Calculated properties

DFT-PBEsol predicts that monoclinic GaIn₂BN₄ [Pm] has a volume of 11.6 Å³ per atom.
DFT-PBEsol predicts that hexagonal TaS [P6₃/mmc] has a volume of 14.9 Å³ per atom.
MACE-MPA-0 (machine-learned potential) gives SmHfSi [I4/mmm] (at 3 GPa) a volume of 22.3 Å³ per atom.
DFT-r2SCAN predicts that cubic TiCo₂Be [Fm3̄m] has a volume of 10.7 Å³ per atom.
DFT-PBEsol predicts that HfZr3N4 [C2/m] (+2.4% uniaxial strain along [100]) has a volume of 11.8 Å³ per atom.
MEAM (force field) predicts that rock-salt TiN (-1% uniaxial strain along [001]) has a volume of 9.5 Å³ per atom. When unstrained TiN (Fm-3m) is measured, the volume is 9.49 Å³/atom (diffraction).
DFT-PBEsol predicts that tetragonal RbPb₂I₅ [I4/mcm] has a volume of 37.9 Å³ per atom.
DFT-r2SCAN gives trigonal In₄GaAlAs₆ [P3m1] a volume of 26.6 Å³ per atom.